Simulation summary

LiLuS2 (R-3m) | PET-OMat-S (machine-learned potential) | Hill shear modulus 31.34 GPa | Young's modulus (Voigt–Reuss–Hill average) 78.13 GPa | elastic modulus C11 121.9 GPa | elastic modulus C12 32.00 GPa | elastic modulus C13 21.59 GPa | elastic modulus C33 80.15 GPa
Na4IrS4 (C2/m) | hybrid DFT (HSE06) (remark: not the ground state) | average DOS within approximately ±0.2 eV of the Fermi level 0.067 states/eV per atom | spin polarisation near the Fermi level -99.96 % | maximum local spin moment 1.441 Bohr magnetons
CO2 (P42/mnm), started as P42/mnm | r2SCAN+D4 | cell volume per atom 14.0 Å³/atom; vs experiment: CO2 (Pa-3): volume = 14.82 Å³/atom (150 K, diffraction)
WIr5Al4 (P4/mmm) | PET-OMat-S (machine-learned potential) | heat of formation -0.80 eV/atom
BaIrPtO6 (P312), (0001) biaxial strain, ε = +1% | OFR2 | magnetic moment per atom 0.29 μB/atom
TlGa3Al3Sb7 (R3m) | hybrid DFT (HSE06) | calculated Eg 0.23 eV
LuGaO3 (C2/m) | DFT (PBEsol) | calculated Eg 3.13 eV
Cd4GeSiO8 (P2/m) | evGW@r2SCAN | calculated minimum vertical band gap 2.566 eV
LiMn3C (Pm-3m) | DFT (LDA) (remark: doubtful: it includes the strain energy of another functional's geometry) | heat of formation 0.20 eV/atom
HfCr4In3 (P4/mmm) | PET-OMat-S (machine-learned potential) | Hill shear modulus 44.96 GPa | Young's modulus (Voigt–Reuss–Hill average) 111.6 GPa | elastic modulus C11 104.5 GPa | elastic modulus C12 65.45 GPa | elastic modulus C13 54.76 GPa | elastic modulus C33 92.47 GPa
AsTe (Fm-3m), +0.5% uniaxial strain along [001] | MACE-MPA-0 (machine-learned potential) | cell volume per atom 26.0 Å³/atom
FeCoPd4Ni5 (Cm), (001) biaxial strain, ε = -1.5% | EAM (force field) | cell volume per atom 12.5 Å³/atom
zinc blende strontium oxide | N12 | heat of formation -2.47 eV/atom; vs experiment: SrO (Fm-3m): formation enthalpy = -588.1 kJ/mol
Nb2W3Sn (Cmmm) | DFT (PBEsol) | cell volume per atom 16.9 Å³/atom
WMoSi3C5 (R3m) | PBEsol+DMFT | largest lasting magnetic moment of any d shell in the paramagnetic regime 0.131 Bohr magnetons | largest instantaneous d-electron local moment 1.741 Bohr magnetons | mass enhancement m*/m 1.055
Sr2TaO4 (I4/mmm) | MACE-MPA-0 (machine-learned potential) (remark: without LO-TO splitting) | highest-frequency Γ mode without LO–TO splitting 571 cm⁻¹